DFT results

r2SCAN shifted to the HSE06 gap run on orthorhombic Ru2Ge3 finished: refractive index in the long-wavelength limit = 4.57, optical permittivity ε_opt = 20.9, real part of the complex refractive index at 589 nm = 5.57, Δn(λ → ∞) = 0.243, Δn(589 nm) = 1.453, direct absorption onset at α = 1 μm⁻¹ = 1.50 eV
r2SCAN+U shifted to the HSE06 gap run on U2Ac2O7 (Fd-3m, #227) finished: refractive index in the long-wavelength limit = 2.08, optical permittivity ε_opt = 4.34, real part of the complex refractive index at 589 nm = 2.23, direct absorption onset at α = 1 μm⁻¹ = 2.11 eV, computed absorption onset energy minus bandgap = 0.40 eV, direct absorption onset at α = 10 μm⁻¹ = 5.53 eV
r2SCAN+U shifted to the HSE06 gap run on PmCrWO6 (P-31c) finished: refractive index in the long-wavelength limit = 2.12, optical permittivity ε_opt = 4.48, real part of the complex refractive index at 589 nm = 2.18, Δn(λ → ∞) = 0.075, Δn(589 nm) = 0.083, Abbe's number = 24
r2SCAN shifted to the HSE06 gap run on PaTh4O10 (I4/m, #87) finished: refractive index in the long-wavelength limit = 2.11, optical permittivity ε_opt = 4.44, real part of the complex refractive index at 589 nm = 2.28, Δn(λ → ∞) = 0.078, Δn(589 nm) = 0.298, direct absorption onset at α = 1 μm⁻¹ = 2.26 eV
r2SCAN shifted to the HSE06 gap run on ScBi2TlO6 (R3, #146) finished: refractive index in the long-wavelength limit = 2.32, optical permittivity ε_opt = 5.39, real part of the complex refractive index at 589 nm = 2.42, Δn(λ → ∞) = 0.092, Δn(589 nm) = 0.119, Abbe's number = 17
r2SCAN shifted to the HSE06 gap run on Li3In2(PO4)3 (R-3) finished: refractive index in the long-wavelength limit = 1.61, optical permittivity ε_opt = 2.58, real part of the complex refractive index at 589 nm = 1.62, Δn(λ → ∞) = 0.008, Δn(589 nm) = 0.009, Abbe's number = 68
r2SCAN shifted to the HSE06 gap run on luzonite-type Ga3InP4 finished: refractive index in the long-wavelength limit = 2.99, optical permittivity ε_opt = 8.93, real part of the complex refractive index at 589 nm = 3.36, direct absorption onset at α = 1 μm⁻¹ = 2.11 eV, computed absorption onset energy minus bandgap = 0.06 eV, direct absorption onset at α = 10 μm⁻¹ = 3.12 eV
r2SCAN shifted to the HSE06 gap run on K3IF8 (I4/mmm, #139) finished: refractive index in the long-wavelength limit = 1.61, optical permittivity ε_opt = 2.60, real part of the complex refractive index at 589 nm = 1.64, Δn(λ → ∞) = 0.001, Δn(589 nm) = 0.001, Abbe's number = 27
r2SCAN+U+rVV10 shifted to the HSE06 gap run on CsK2VCl6 (R3) finished: refractive index in the long-wavelength limit = 1.62, optical permittivity ε_opt = 2.64, real part of the complex refractive index at 589 nm = 1.65, Δn(λ → ∞) = 0.006, Δn(589 nm) = 0.006, Abbe's number = 32
r2SCAN shifted to the HSE06 gap run on CaFe2O4-type Sc2SrO4 finished: refractive index in the long-wavelength limit = 1.97, optical permittivity ε_opt = 3.88, real part of the complex refractive index at 589 nm = 2.01, Δn(λ → ∞) = 0.046, Δn(589 nm) = 0.049, Abbe's number = 41
r2SCAN shifted to the HSE06 gap run on IrEuNaH6 (F-43m, #216) finished: refractive index in the long-wavelength limit = 2.15, optical permittivity ε_opt = 4.63, real part of the complex refractive index at 589 nm = 2.43, direct absorption onset at α = 1 μm⁻¹ = 1.89 eV, computed absorption onset energy minus bandgap = 0.01 eV, direct absorption onset at α = 10 μm⁻¹ = 1.93 eV
r2SCAN+U shifted to the HSE06 gap run on FeGe2O4 (Imma) finished: refractive index in the long-wavelength limit = 2.28, optical permittivity ε_opt = 5.19, real part of the complex refractive index at 589 nm = 2.50, Δn(λ → ∞) = 0.051, Δn(589 nm) = 0.131, direct absorption onset at α = 1 μm⁻¹ = 2.37 eV
r2SCAN shifted to the HSE06 gap run on GdReH9 (P63/mmc) finished: refractive index in the long-wavelength limit = 3.96, optical permittivity ε_opt = 15.7, Δn(λ → ∞) = 2.512, Δn(589 nm) = 2.022, direct absorption onset at α = 1 μm⁻¹ = 0.73 eV, computed absorption onset energy minus bandgap = 0.15 eV
r2SCAN shifted to the HSE06 gap run on Rb2CuCl4·2H2O (P42/mnm, #136) finished: refractive index in the long-wavelength limit = 1.62, optical permittivity ε_opt = 2.64, real part of the complex refractive index at 589 nm = 1.65, Δn(λ → ∞) = 0.018, Δn(589 nm) = 0.019, Abbe's number = 35 [measured: refractive index 1.621 (at 589 nm, along c, grain immersion in white light)]
r2SCAN shifted to the HSE06 gap run on AlZnON (Pmc21, #26) finished: refractive index in the long-wavelength limit = 1.97, optical permittivity ε_opt = 3.87, real part of the complex refractive index at 589 nm = 2.01, Δn(λ → ∞) = 0.056, Δn(589 nm) = 0.065, Abbe's number = 30
r2SCAN shifted to the HSE06 gap run on CoLi2GeS4 (Pc, #7) finished: refractive index in the long-wavelength limit = 2.15, optical permittivity ε_opt = 4.64, real part of the complex refractive index at 589 nm = 2.24, Δn(λ → ∞) = 0.028, Δn(589 nm) = 0.037, Abbe's number = 17
r2SCAN+rVV10 shifted to the HSE06 gap run on C4H4Mo2N2O6 (Pbca) finished: refractive index in the long-wavelength limit = 2.13, optical permittivity ε_opt = 4.55, real part of the complex refractive index at 589 nm = 2.24, Δn(λ → ∞) = 0.046, Δn(589 nm) = 0.105, direct absorption onset at α = 1 μm⁻¹ = 3.02 eV
r2SCAN+rVV10 shifted to the HSE06 gap run on C6H10N4O (P-1) finished: refractive index in the long-wavelength limit = 1.63, optical permittivity ε_opt = 2.66, real part of the complex refractive index at 589 nm = 1.66, Δn(λ → ∞) = 0.329, Δn(589 nm) = 0.359, Abbe's number = 32
r2SCAN shifted to the HSE06 gap run on monoclinic NbAlO4 (C2/m, #12) finished: refractive index in the long-wavelength limit = 1.97, optical permittivity ε_opt = 3.87, real part of the complex refractive index at 589 nm = 2.01, Δn(λ → ∞) = 0.098, Δn(589 nm) = 0.104, Abbe's number = 34
r2SCAN+rVV10 shifted to the HSE06 gap run on GaGeCl (Cmcm, #63) finished: refractive index in the long-wavelength limit = 2.87, optical permittivity ε_opt = 8.26, real part of the complex refractive index at 589 nm = 3.09, Δn(λ → ∞) = 0.926, Δn(589 nm) = 1.016, direct absorption onset at α = 1 μm⁻¹ = 1.06 eV
r2SCAN shifted to the HSE06 gap run on Pa2CuLi2S6 (C2/m, #12) finished: refractive index in the long-wavelength limit = 2.69, optical permittivity ε_opt = 7.22, real part of the complex refractive index at 589 nm = 2.85, Δn(λ → ∞) = 0.611, Δn(589 nm) = 0.746, direct absorption onset at α = 1 μm⁻¹ = 1.32 eV
r2SCAN shifted to the HSE06 gap run on Li3Sc2AlS6 (C2/m) finished: refractive index in the long-wavelength limit = 2.42, optical permittivity ε_opt = 5.88, real part of the complex refractive index at 589 nm = 2.57, Δn(λ → ∞) = 0.147, Δn(589 nm) = 0.199, Abbe's number = 13
r2SCAN+rVV10 shifted to the HSE06 gap run on AgPSe4 (P-1, #2) finished: refractive index in the long-wavelength limit = 3.27, optical permittivity ε_opt = 10.7, real part of the complex refractive index at 589 nm = 2.98, Δn(λ → ∞) = 1.097, Δn(589 nm) = 0.690, direct absorption onset at α = 1 μm⁻¹ = 1.13 eV
r2SCAN+U+rVV10 shifted to the HSE06 gap run on C6H20CuMnO16 (P-1, #2) finished: refractive index in the long-wavelength limit = 1.57, optical permittivity ε_opt = 2.46, real part of the complex refractive index at 589 nm = 1.58, Δn(λ → ∞) = 0.168, Δn(589 nm) = 0.181, Abbe's number = 54